Computed values

- Sc2FeAl4Ga2 (space group No. 139): revTPSS volume 17 Å³/atom
- Nb3Si (space group I-4): HSE volume 17 Å³/atom; vs expt.: Nb3Si (Pm-3m): volume 18.79 Å³/atom (diffraction)
- Zr2TiV6Mn3 (space group No. 71), uniaxial [001] strain of +0.5%: r²SCAN volume 14 Å³/atom
- CaInCl6 (space group Fm-3m): SCAN+rVV10 volume 35 Å³/atom
- YV2Ru3 (space group No. 123): GGA-PBEsol volume 15 Å³/atom
- ordered RbMo0.5W0.5Cl6 (space group No. 166), (0001) plane strained biaxially by +4.5%: PET-OMat-S (machine-learned potential) volume 33 Å³/atom
- Cs2InF5 (space group P4/mmm): SevenNet-0 (machine-learned potential) volume 25 Å³/atom
- FeCoNi4 (space group No. 47): r²SCAN volume 11 Å³/atom
- Zn2WO4 (space group C2/c): GGA-PBEsol volume 13 Å³/atom
- YGe2 (space group No. 141), (001) plane strained biaxially by +1%: HSE volume 22 Å³/atom
- UBiTe (space group P4/nmm), +3% biaxial strain in the (001) plane: GGA-PBEsol volume 29 Å³/atom
- Ti2IrPtNi2Tl2 (space group No. 115): SOGGA volume 15 Å³/atom
- Dy6Al2O (space group Fm-3m): MACE-MPA-0 (machine-learned potential) volume 25 Å³/atom
- ordered In0.5Ga0.5Sb0.5As0.5 (space group No. 6): PET-MAD-S 1.6 (machine-learned potential) volume 29 Å³/atom
- BaTiAs2 (space group No. 63): SCAN+rVV10 volume 26 Å³/atom
- Pt3Cu2 (space group No. 166): GGA-PBEsol volume 14 Å³/atom
- ordered In0.75Al0.25P0.5Sb0.5 (space group No. 156), (10-10) plane strained biaxially by +1%: PET-OMAD-S (machine-learned potential) volume 29 Å³/atom
- C11H15CuCl2N2O2 (space group No. 1): r2SCAN+D3(BJ) volume 10 Å³/atom
- Ta8Ru3Cu5 (space group No. 99): MACE-MPA-0 (machine-learned potential) volume 15 Å³/atom
- MgCdS2 (space group P4/mmm), at 3 GPa: PET-OMat-S (machine-learned potential) volume 19 Å³/atom
- Ga2TeSe (space group P63mc), +1.6% biaxial strain in the (0001) plane: LDA volume 27 Å³/atom
- dicobalt silicide (Co2Si) (space group No. 194): SevenNet-l3i5 (machine-learned potential) volume 11 Å³/atom; vs expt.: Co2Si (Pnma): volume 10.89 Å³/atom (diffraction)
- Hf8Ru3Pd (space group No. 123): PET-OMat-S (machine-learned potential) volume 19 Å³/atom
- ordered Hf0.5Zr0.5CoPdZn (space group No. 115): GGA-PBEsol volume 15 Å³/atom